Simulation summary

NaCl-type strontium oxide
functional: vdW-DF2
polycrystalline shear modulus G: 55.2 GPa
tensile modulus (isotropic): 135 GPa
Poisson's ratio (polycrystalline average): 0.227
elastic constant C<sub>11</sub>: 159 GPa
elastic constant C<sub>12</sub>: 44.6 GPa
elastic constant C<sub>13</sub>: 44.6 GPa
experimental value: shear modulus = 60.7 GPa (240 K, Hill average of single-crystal elastic constants), Young's modulus = 143 GPa (cubic, 293 K, polycrystal average from single-crystal data), Poisson's ratio = 0.235 (isotropic average of measured elastic constants), C11 = 160.1 GPa (rock salt, single crystal), C12 = 46 GPa (298 K)

Al2SiO4(OH)2 (Pnma)
functional: optB86b-vdW
polycrystalline shear modulus G: 103 GPa
tensile modulus (isotropic): 253 GPa
Poisson's ratio (polycrystalline average): 0.229
elastic constant C<sub>11</sub>: 330 GPa
elastic constant C<sub>12</sub>: 77.7 GPa
elastic constant C<sub>13</sub>: 121 GPa

B1 tantalum carbide
functional: revPBE
polycrystalline shear modulus G: 215 GPa
tensile modulus (isotropic): 526 GPa
Poisson's ratio (polycrystalline average): 0.224
elastic constant C<sub>11</sub>: 704 GPa
elastic constant C<sub>12</sub>: 124 GPa
elastic constant C<sub>13</sub>: 124 GPa
experimental value: shear modulus = 220 GPa (B1, 300 K), Young's modulus = 560 GPa, Poisson's ratio = 0.25, C11 = 550 GPa (B1, single crystal, neutron data), C12 = 150 GPa (B1, single crystal, neutron data)

Pb (Fm-3m)
functional: HSE06+D3
polycrystalline shear modulus G: 13.0 GPa
tensile modulus (isotropic): 36.1 GPa
Poisson's ratio (polycrystalline average): 0.391
elastic constant C<sub>11</sub>: 62.4 GPa
elastic constant C<sub>12</sub>: 51.7 GPa
elastic constant C<sub>13</sub>: 51.7 GPa
experimental value: shear modulus = 5.4 GPa (polycrystal, rolled), Young's modulus = 16 GPa (thin rod), Poisson's ratio = 0.45 (fcc), C11 = 46.6 GPa (fcc, 298 K), C12 = 42.3 GPa (single crystal, 298 K, adiabatic)

zincblende mercury telluride
functional: vdW-DF2
polycrystalline shear modulus G: 8.91 GPa
tensile modulus (isotropic): 24.0 GPa
Poisson's ratio (polycrystalline average): 0.345
elastic constant C<sub>11</sub>: 32.1 GPa
elastic constant C<sub>12</sub>: 22.6 GPa
elastic constant C<sub>13</sub>: 22.6 GPa
experimental value: shear modulus = 14.6 GPa (290 K, Hill average from single-crystal stiffnesses), Young's modulus = 39.4 GPa (290 K, Hill average from single-crystal stiffnesses), Poisson's ratio = 0.344 (isotropic average of measured elastic constants), C11 = 54.8 GPa (zincblende, 290 K), C12 = 36.6 GPa (zinc blende, 300 K)

B6O (R-3m)
functional: r2SCANh
polycrystalline shear modulus G: 224 GPa
tensile modulus (isotropic): 513 GPa
Poisson's ratio (polycrystalline average): 0.145
elastic constant C<sub>11</sub>: 628 GPa
elastic constant C<sub>12</sub>: 129 GPa
elastic constant C<sub>13</sub>: 48.3 GPa
experimental value: shear modulus = 204 GPa (isotropic average), Young's modulus = 470 GPa (ceramic, 298 K, with <1% boron, extrapolated to zero porosity)

spinel zinc gallate (#227)
functional: r2SCAN
polycrystalline shear modulus G: 86.3 GPa
tensile modulus (isotropic): 226 GPa
elastic constant C<sub>11</sub>: 269 GPa
elastic constant C<sub>12</sub>: 160 GPa
elastic constant C<sub>13</sub>: 160 GPa
elastic constant C<sub>33</sub>: 269 GPa
experimental value: Young's modulus = 227 GPa (polycrystal)

rocksalt hafnium carbide
functional: AM05
polycrystalline shear modulus G: 191 GPa
tensile modulus (isotropic): 459 GPa
Poisson's ratio (polycrystalline average): 0.200
elastic constant C<sub>11</sub>: 552 GPa
elastic constant C<sub>12</sub>: 107 GPa
elastic constant C<sub>13</sub>: 107 GPa
experimental value: shear modulus = 193 GPa (B1 NaCl), Young's modulus = 410 GPa (reference value at or below room temperature), Poisson's ratio = 0.18 (298 K), C11 = 500 GPa, C12 = 114 GPa (B1 NaCl, 298 K)

matlockite-type barium fluorochloride
functional: LAK
polycrystalline shear modulus G: 21.2 GPa
tensile modulus (isotropic): 55.8 GPa
Poisson's ratio (polycrystalline average): 0.316
elastic constant C<sub>11</sub>: 81.2 GPa
elastic constant C<sub>12</sub>: 28.9 GPa
elastic constant C<sub>13</sub>: 41.2 GPa
experimental value: C11 = 71.9 GPa (sound velocities), C12 = 28.2 GPa (sound velocities), C13 = 31.9 GPa (sound velocities)

yttrium nickel borocarbide (#139)
functional: LDA
polycrystalline shear modulus G: 83.6 GPa
tensile modulus (isotropic): 222 GPa
Poisson's ratio (polycrystalline average): 0.327
elastic constant C<sub>11</sub>: 323 GPa
elastic constant C<sub>12</sub>: 164 GPa
elastic constant C<sub>13</sub>: 163 GPa
experimental value: C11 = 279.4 GPa (77 K, ultrasonic phase method), C12 = 145 GPa (300 K, time of flight), C13 = 125 GPa (single crystal, 300 K, resonant ultrasound spectroscopy)

manganese(II,III) oxide (#141)
functional: vdW-DF-cx
polycrystalline shear modulus G: 40.0 GPa
tensile modulus (isotropic): 109 GPa
Poisson's ratio (polycrystalline average): 0.362
elastic constant C<sub>11</sub>: 236 GPa
elastic constant C<sub>12</sub>: 93.0 GPa
elastic constant C<sub>13</sub>: 100 GPa

NaCl-type tin telluride
functional: revPBE+D3
polycrystalline shear modulus G: 30.7 GPa
tensile modulus (isotropic): 75.8 GPa
Poisson's ratio (polycrystalline average): 0.234
elastic constant C<sub>11</sub>: 147 GPa
elastic constant C<sub>12</sub>: -2.1 GPa
elastic constant C<sub>13</sub>: -2.1 GPa
experimental value: shear modulus = 19.7 GPa (ultrasonic pulse echo), Young's modulus = 51.2 GPa (ultrasonic pulse echo), Poisson's ratio = 0.267 (isotropic average of measured elastic constants), C11 = 112.5 GPa (298 K), C12 = 2.1 GPa (298 K)

cobalt ferrite (#74)
functional: PBE0
polycrystalline shear modulus G: 75.4 GPa
tensile modulus (isotropic): 200 GPa
Poisson's ratio (polycrystalline average): 0.330
experimental value: CoFe2O4 (Fd-3m): Poisson's ratio = 0.307 (polycrystal, 95% dense, ultrasonic longitudinal and transverse speeds)

L12 FeNi<sub>3</sub>
functional: r2SCAN
polycrystalline shear modulus G: 104 GPa
tensile modulus (isotropic): 269 GPa
Poisson's ratio (polycrystalline average): 0.287
elastic constant C<sub>11</sub>: 294 GPa
elastic constant C<sub>12</sub>: 169 GPa
elastic constant C<sub>13</sub>: 169 GPa
experimental value: C11 = 246 GPa (298 K), C12 = 148 GPa (298 K)

hcp cobalt (#194)
functional: r2SCAN0
polycrystalline shear modulus G: 88.5 GPa
tensile modulus (isotropic): 215 GPa
Poisson's ratio (polycrystalline average): 0.213
elastic constant C<sub>11</sub>: 266 GPa
elastic constant C<sub>12</sub>: 75.1 GPa
elastic constant C<sub>13</sub>: 48.9 GPa
experimental value: shear modulus = 79.92 GPa (hcp (A3)), Young's modulus = 206.8 GPa (hcp), Poisson's ratio = 0.32 (single crystal, Voigt-Reuss average of measured single-crystal constants), C11 = 307 GPa (hcp), C12 = 165 GPa (hcp), C13 = 103 GPa (single crystal, 298 K)

AuIn<sub>2</sub> (#225)
functional: vdW-DF-cx
polycrystalline shear modulus G: 20.0 GPa
tensile modulus (isotropic): 54.3 GPa
Poisson's ratio (polycrystalline average): 0.361
elastic constant C<sub>11</sub>: 88.9 GPa
elastic constant C<sub>12</sub>: 53.0 GPa
elastic constant C<sub>13</sub>: 53.0 GPa

rutile nickel fluoride
functional: vdW-DF3-opt2
polycrystalline shear modulus G: 36.5 GPa
tensile modulus (isotropic): 99.4 GPa
Poisson's ratio (polycrystalline average): 0.361
elastic constant C<sub>11</sub>: 134 GPa
elastic constant C<sub>12</sub>: 116 GPa
elastic constant C<sub>13</sub>: 92.7 GPa
experimental value: shear modulus = 45.2 GPa (single crystal, Voigt-Reuss-Hill average of measured single-crystal constants), Poisson's ratio = 0.331 (rutile, 300 K, Hill average from single-crystal elastic constants, ultrasonic pulse), C11 = 145 GPa (300 K, ultrasonic pulse superposition), C12 = 110.4 GPa (300 K, ultrasonic pulse superposition), C13 = 90.9 GPa (300 K, ultrasonic pulse superposition)

cyanospinel potassium tetracyanozincate
functional: HSEsol
polycrystalline shear modulus G: 4.67 GPa
tensile modulus (isotropic): 12.9 GPa
Poisson's ratio (polycrystalline average): 0.384
elastic constant C<sub>11</sub>: 26.9 GPa
elastic constant C<sub>12</sub>: 14.4 GPa
elastic constant C<sub>13</sub>: 14.4 GPa

Ta<sub>2</sub>AlC MAX phase (#194)
functional: OFR2
polycrystalline shear modulus G: 125 GPa
tensile modulus (isotropic): 313 GPa
Poisson's ratio (polycrystalline average): 0.247
elastic constant C<sub>11</sub>: 349 GPa
elastic constant C<sub>12</sub>: 130 GPa
elastic constant C<sub>13</sub>: 138 GPa
experimental value: shear modulus = 121 GPa (211 MAX phase), Young's modulus = 292 GPa (polycrystal, experiment), Poisson's ratio = 0.2 (211 MAX phase)

B1 yttrium antimonide
functional: RPBE
polycrystalline shear modulus G: 33.7 GPa
tensile modulus (isotropic): 84.3 GPa
Poisson's ratio (polycrystalline average): 0.250
elastic constant C<sub>11</sub>: 133 GPa
elastic constant C<sub>12</sub>: 18.0 GPa
elastic constant C<sub>13</sub>: 18.0 GPa

tantalum (#229)
functional: vdW-DF-cx
polycrystalline shear modulus G: 66.9 GPa
tensile modulus (isotropic): 181 GPa
Poisson's ratio (polycrystalline average): 0.355
elastic constant C<sub>11</sub>: 284 GPa
elastic constant C<sub>12</sub>: 172 GPa
elastic constant C<sub>13</sub>: 172 GPa
experimental value: shear modulus = 66.4 GPa, Young's modulus = 186 GPa (bulk), Poisson's ratio = 0.342 (bcc, 298 K), C11 = 260.23 GPa (cubic, single crystal, 298 K), C12 = 154.46 GPa (cubic, single crystal, 298 K)

cubic Laves phase ZrFe<sub>2</sub>
functional: revPBE+D3
polycrystalline shear modulus G: 77.6 GPa
tensile modulus (isotropic): 202 GPa
Poisson's ratio (polycrystalline average): 0.299
elastic constant C<sub>11</sub>: 247 GPa
elastic constant C<sub>12</sub>: 127 GPa
elastic constant C<sub>13</sub>: 127 GPa
experimental value: shear modulus = 75.6 GPa (C15 Laves, polycrystal, corrected for porosity, ultrasonic pulse-echo), Young's modulus = 186 GPa (polycrystal, sound velocities), Poisson's ratio = 0.26 (polycrystal, derived from the sound-velocity E and G of Okada et al.)

rhenium tetraboride (#194)
functional: B3LYP
polycrystalline shear modulus G: 229 GPa
tensile modulus (isotropic): 552 GPa
Poisson's ratio (polycrystalline average): 0.204
elastic constant C<sub>11</sub>: 587 GPa
elastic constant C<sub>12</sub>: 109 GPa
elastic constant C<sub>13</sub>: 117 GPa

chalcopyrite copper gallium telluride
functional: HSE06+D3
polycrystalline shear modulus G: 28.2 GPa
tensile modulus (isotropic): 73.2 GPa
Poisson's ratio (polycrystalline average): 0.300
elastic constant C<sub>11</sub>: 84.5 GPa
elastic constant C<sub>12</sub>: 48.5 GPa
elastic constant C<sub>13</sub>: 49.2 GPa
experimental value: Young's modulus = 60.4 GPa (chalcopyrite, ultrasound)